## BaPb3Se4 [Cmmm]
SCAN results
theoretical lowest direct band-gap energy E_dir: 1.039 eV

## Ru3CuAl4 [P4/mmm]
MS-B86bl results
N(E) within ~0.2 eV of E_F: 0.342 states/eV per atom

## AlLaBr₆ [No. 225]
HSE results
CBM effective mass: 0.38 m_e

## 2H-WSe2 [P63/mmc], +3.6% shear strain between [11-20] and [1-100]
GFN1-xTB (tight binding) results
lowest ω_opt(Γ) (< 0 if imaginary): 21.88 cm-1

## W₃Ta [No. 129]
r²SCAN results
electron-phonon resistivity at 300 K: 4.6 μΩ cm

## lithium metaborate [No. 9]
evGW0@r²SCAN results
theoretical E_gap: 8.55 eV
expt.: LiBO2 (P21/c): optical gap = 7.56 eV (vacuum-UV transmission cutoff)

## AsSCl [No. 186]
LDA (VWN) results
CBM effective mass: 0.47 m_e

## TiZrMg₂N₄ [No. 10]
PET-MAD-S 1.6 (machine-learned potential) results
ΔE_f: -1.60 eV/atom

## GaZnAu₂Hg [No. 156]
GGA-PBEsol results
average volume per atom: 19.0 Å³/atom

## ZnNb₂Cl₆ [No. 12]
r²SCAN+D3(BJ) results
average distance from the Zn site to its 6 nearest neighbors: 2.441 angstrom

## low cristobalite (silicon dioxide), +3% strain along the [001] axis, no transverse cell relaxation
HSEsol results
theoretical E_gap: 7.36 eV
expt.: unstrained SiO2 (quartz, P3121): band gap = 9.0 eV (approximate)

## LuCaNaF₆ [No. 143]
GGA-PBEsol results
ΔE_f: -3.75 eV/atom